How well do first-principles methods describe vacancy-ordered double perovskite Cs2HfCl6?

Lattice constant a. Calculations give 10.47 Å with r²SCAN, 10.73 Å with PBE, 10.33 Å with PBEsol and 10.67 Å with HSE06. Measurements give 10.299 Å (12 K, powder X-ray diffraction), 10.421 Å (300 K, powder X-ray diffraction) and 10.395 Å (K2PtCl6 type).

Band gap. Calculations give 4.42 eV with TPSS, 5.53 eV with HSE06, 5.53 eV with HSEsol, 3.91 eV with LDA, 4.00 eV with LDA (VWN), 4.23 eV with PBE, 4.59 eV with r2SCAN+rVV10, 4.66 eV with r²SCAN, 6.66 eV with r2SCAN0, 5.77 eV with HSE06@PBE, 5.89 eV with B3PW91, 7.50 eV with DD-r2SCANH, 4.13 eV with PBEsol and 4.53 eV with MS2. In the lab it is 5.6 eV (optical gap, powder, photoluminescence excitation maximum of the intrinsic 375 nm emission).

Density. Calculations give 3.78 g/cm³ with r²SCAN, 3.517 g/cm³ with PBE, 3.78 g/cm³ with r2SCAN+U, 4.02 g/cm³ with HSE06+D3, 3.88 g/cm³ with HSEsol, 4 g/cm³ with r2SCAN+rVV10, 3.79 g/cm³ with r2SCAN0, 3.955 g/cm³ with PBEsol and 3.588 g/cm³ with HSE06. In the lab it is 3.9 g/cm³ (single crystal).